Calculations on rhombohedral InNbS₄ (space group R3̄m) (at a pressure of 10 GPa) with PET-OMat-S (machine-learned potential) yield an average volume per atom of 19 Å³/atom.
Calculations on tetragonal Mo₄N₃ (space group I4/mmm) (at a pressure of 4 GPa) with SevenNet-l3i5 (machine-learned potential) yield an average volume per atom of 11 Å³/atom.
With PBE, we obtain for 3R-CuAlO₂ an average volume per atom of 10 Å³/atom. In the lab, it shows a volume of 10.04 Å³/atom (diffraction).
Calculations on monoclinic MgSbF₅ (space group P2₁/c) with PET-MAD-S 1.6 (machine-learned potential) yield an average volume per atom of 14 Å³/atom.
With r2SCAN, we obtain for SnSiGe2 (space group Pmm2) (-2% biaxial strain in the (010) plane) an average volume per atom of 24 Å³/atom.
Calculations on CoSi2 (space group I4/mmm) (at 4 GPa) with GFN1-xTB (tight binding) yield an average volume per atom of 13 Å³/atom. In the lab, CoSi2 (Fm-3m) at ambient pressure shows a volume of 12.87 Å³/atom (diffraction).
Calculations on trigonal ordered Si₀.₇₅Sn₀.₂₅ (space group P3m1) (at a pressure of 1.5 GPa) with GFN1-xTB (tight binding) yield an average volume per atom of 24 Å³/atom.
Calculations on rock-salt SnS (space group Fm-3m) with r²SCAN+SOC yield an average volume per atom of 24 Å³/atom. Experimentally, it has a volume of 24.39 Å³/atom (diffraction).
With rVV10, we obtain for monoclinic MnBr₂ (space group C2/m) ((001) in-plane biaxial strain of +0.8%) an average volume per atom of 27 Å³/atom.
Calculations on trigonal In₃As₂Sb (space group P3m1) (+1.5% uniaxial strain parallel to [112̄0]) with PBEsol yield an average volume per atom of 31 Å³/atom.
Calculations on Au2PdInSn4 (space group Pmn21) (at 0.5 GPa) with PBE yield an average volume per atom of 25 Å³/atom.
With LDA, we obtain for monoclinic BaHfH₆ (space group C2/m) an average volume per atom of 9 Å³/atom.
Calculations on monoclinic WMo₂N₃ (space group C2/m) (ordered, space group C2/m, 33% unlike pairs) with PET-OMAD-S (machine-learned potential) yield an average volume per atom of 10 Å³/atom.
Calculations on KScHf2O6 (space group Pmm2) with LAK yield an average volume per atom of 14 Å³/atom.
With PBE, we obtain for hexagonal NbAs (space group P6̄m2) an average volume per atom of 18 Å³/atom. In the lab, NbAs (I41md) shows a volume of 17.39 Å³/atom (diffraction).
With PET-OMAD-S (machine-learned potential), we obtain for monoclinic MgZnW₂O₈ (space group P2) ((001) in-plane biaxial strain of +3%) an average volume per atom of 11 Å³/atom.
With LAK, we obtain for orthorhombic Ge₅C₃ (space group Amm2) an average volume per atom of 16 Å³/atom.
With PBE+D3(BJ), we obtain for gamma-GaSe (space group R3m) an average volume per atom of 25 Å³/atom. In experiments on GaSe (P63/mmc), the volume is 24.24 Å³/atom (diffraction).
Calculations on trigonal B₆NP₂As₃ (space group P3m1) with PET-OMat-S (machine-learned potential) yield an average volume per atom of 12 Å³/atom.
With PBEsol, we obtain for cubic Li₃Hg (space group Fm3̄m) ((110) in-plane biaxial strain of -0.8%) an average volume per atom of 17 Å³/atom. In the lab, unstrained Li3Hg (Fm-3m) shows a volume of 17.65 Å³/atom (diffraction).
With PBE+U, we obtain for tetragonal Mg₆MnNiO₈ (space group P4/mmm) an average volume per atom of 10 Å³/atom.
With AM05, we obtain for orthorhombic In₃PAsSb (space group Imm2) ((001) in-plane biaxial strain of +0.75%) an average volume per atom of 30 Å³/atom.
With MACE-MPA-0 (machine-learned potential), we obtain for Fe2CoNi (space group Cmmm) an average volume per atom of 11 Å³/atom.
Calculations on rhombohedral LaCuNCl (space group R3m) (at a pressure of 3 GPa) with PBE+D3 yield an average volume per atom of 22 Å³/atom.